## InMnNb2 (#123), (001) in-plane biaxial strain of -1%
revTPSS results
density of states N(E) averaged over approximately EF ± 0.2 eV: 0.730 states/eV per atom
⟨vF⟩: 3.647 10⁵ m/s

## Ga4Pd3Sr2Zn (#115), in the Sr2Au3ZnGa4 lattice
DFT (r2SCAN) results
density of states N(E) averaged over approximately EF ± 0.2 eV: 0.518 states/eV per atom
arithmetic mean of the Voigt and Reuss shear moduli: 18.69 GPa
Young's modulus (Voigt–Reuss–Hill average): 50.91 GPa
c11: 98.18 GPa
c12: 31.78 GPa
c13: 53.27 GPa

## Ge3Pt2Se5 (#166), at 12 gigapascals
r2SCAN+rVV10 results
remark: doubtful
density of states N(E) averaged over approximately EF ± 0.2 eV: 0.367 states/eV per atom

## NiRh3 (#194), at 8 gigapascals
PBEsol+SOC results
density of states N(E) averaged over approximately EF ± 0.2 eV: 1.489 states/eV per atom
largest single-site spin moment (m_max): 0.825 Bohr magnetons
maximum magnitude of the site-projected orbital moment: 0.041 Bohr magnetons

## Li8Pd (#139)
rSCAN results
density of states N(E) averaged over approximately EF ± 0.2 eV: 0.360 states/eV per atom

## Hf2MoSe3Te3 (#156)
DFT (r2SCAN) results
density of states N(E) averaged over approximately EF ± 0.2 eV: 0.290 states/eV per atom

## CoNiZr2 (#38), -3% strain along the [001] axis, no transverse cell relaxation
vdW-DF-C09 results
density of states N(E) averaged over approximately EF ± 0.2 eV: 0.820 states/eV per atom
⟨vF⟩: 3.150 10⁵ m/s

## C2CuN2Se2 (C2/m), at 2 GPa
r2SCAN+D3(BJ) results
remark: doubtful
density of states N(E) averaged over approximately EF ± 0.2 eV: 0.332 states/eV per atom
largest single-site spin moment (m_max): 0.000 Bohr magnetons

## ZrNbC2 (P4/mmm), on the lattice of TiNbC2
DFT (LDA) results
density of states N(E) averaged over approximately EF ± 0.2 eV: 0.280 states/eV per atom
⟨vF⟩: 7.175 10⁵ m/s

## Nb3W3Zr2 (#71)
DFT (r2SCAN) results
density of states N(E) averaged over approximately EF ± 0.2 eV: 1.001 states/eV per atom

## Cd3Se2Sn2Te3 (#12), (001) in-plane biaxial strain of -0.75%
DFT-PBEsol results
density of states N(E) averaged over approximately EF ± 0.2 eV: 0.179 states/eV per atom
strain-induced change in total energy: 0.831 meV/atom
avg. in-plane stress (+ = tension): -0.633 GPa

## W (Im-3m)
TM results
density of states N(E) averaged over approximately EF ± 0.2 eV: 0.422 states/eV per atom
⟨vF⟩: 8.007 10⁵ m/s

## B4Hf2Nb (#71)
WC results
density of states N(E) averaged over approximately EF ± 0.2 eV: 0.347 states/eV per atom

## GeSeTe (#71), at 4.5 gigapascals
GAM results
density of states N(E) averaged over approximately EF ± 0.2 eV: 0.378 states/eV per atom

## Cs2F6NaZn (#225), biaxially strained by +1% in the (111) plane, cell otherwise fixed
HSE03+SOC results
remark: doubtful: the average over energy may be far from the value at the Fermi level itself, and can even change the other way
density of states N(E) averaged over approximately EF ± 0.2 eV: 0.879 states/eV per atom

## GeSe (Pmma), on the lattice of GeS
r2SCAN+D3(BJ) results
density of states N(E) averaged over approximately EF ± 0.2 eV: 0.073 states/eV per atom

## Nb4Ni3 (#191), in the Nb4Au3 lattice
hybrid DFT (HSE06) results
density of states N(E) averaged over approximately EF ± 0.2 eV: 0.842 states/eV per atom
arithmetic mean of the Voigt and Reuss shear moduli: 61.47 GPa
Young's modulus (Voigt–Reuss–Hill average): 144.5 GPa
c11: 157.6 GPa
c12: 19.79 GPa
c13: 30.64 GPa

## Cu4NiPt2 (#160)
DFT (LDA) results
density of states N(E) averaged over approximately EF ± 0.2 eV: 0.800 states/eV per atom
electron spin polarization in an energy window around EF: -32.65 %
largest single-site spin moment (m_max): 0.495 Bohr magnetons

## Fe5Mo (#189)
DFT-PBEsol results
density of states N(E) averaged over approximately EF ± 0.2 eV: 1.079 states/eV per atom
electron spin polarization in an energy window around EF: -4.75 %
largest single-site spin moment (m_max): 0.750 Bohr magnetons

## NbS2Se2Sn (#164), (0001) in-plane biaxial strain of -0.5%
rev-vdW-DF2 results
density of states N(E) averaged over approximately EF ± 0.2 eV: 0.372 states/eV per atom
strain-induced change in total energy: 0.615 meV/atom
avg. in-plane stress (+ = tension): -0.779 GPa

## K2NiF4-type La2NiO4
rMS-RPBEl results
remark: not the ground state
density of states N(E) averaged over approximately EF ± 0.2 eV: 0.156 states/eV per atom
electron spin polarization in an energy window around EF: -57.53 %
largest single-site spin moment (m_max): 1.606 Bohr magnetons
measured: La2NiO4 (P42/ncm): ordered moment = 1.7 μB (for Ni, roughly)

## TiCo5Al4 (P4/mmm)
DFT-PBEsol results
density of states N(E) averaged over approximately EF ± 0.2 eV: 0.577 states/eV per atom
electron spin polarization in an energy window around EF: 10.29 %
largest single-site spin moment (m_max): 0.209 Bohr magnetons

## Lu2Si2Zn (#71)
DFT (r2SCAN) results
density of states N(E) averaged over approximately EF ± 0.2 eV: 0.543 states/eV per atom
arithmetic mean of the Voigt and Reuss shear moduli: 65.13 GPa
Young's modulus (Voigt–Reuss–Hill average): 159.1 GPa
νH: 0.222
polycrystalline P-wave velocity: 4.671 km s⁻¹
vt (polycrystal): 2.794 km s⁻¹

## CoPt7Si2 (#139)
DFT (r2SCAN) results
density of states N(E) averaged over approximately EF ± 0.2 eV: 0.624 states/eV per atom
electron spin polarization in an energy window around EF: -41.34 %
largest single-site spin moment (m_max): 2.356 Bohr magnetons